alpha-NSe, pressure: 0.5 GPa
functional: HSE06+D3(BJ)
mean atomic volume: 17 Å³/atom

Mg4Se3Te (Cm)
functional: PBEsol+D3
mean atomic volume: 28 Å³/atom

SiGe3S8 (I-42m)
functional: LDA
mean atomic volume: 20 Å³/atom

LaLu3S8 (P1)
functional: r²SCAN
mean atomic volume: 23 Å³/atom

BC8 silicon, biaxial ε∥ = -0.8%, (001) plane
functional: HSE06
mean atomic volume: 18 Å³/atom
experiment: unstrained Si (Ia-3): volume = 18.26 Å³/atom (diffraction)

Hg4ZnS2Te3 (R3m)
functional: HSE06
mean atomic volume: 30 Å³/atom

YBiO2S (P3m1)
functional: HSE06
mean atomic volume: 17 Å³/atom

HfZrCo2Cd (C2)
functional: PET-OMat-S (machine-learned potential)
mean atomic volume: 17 Å³/atom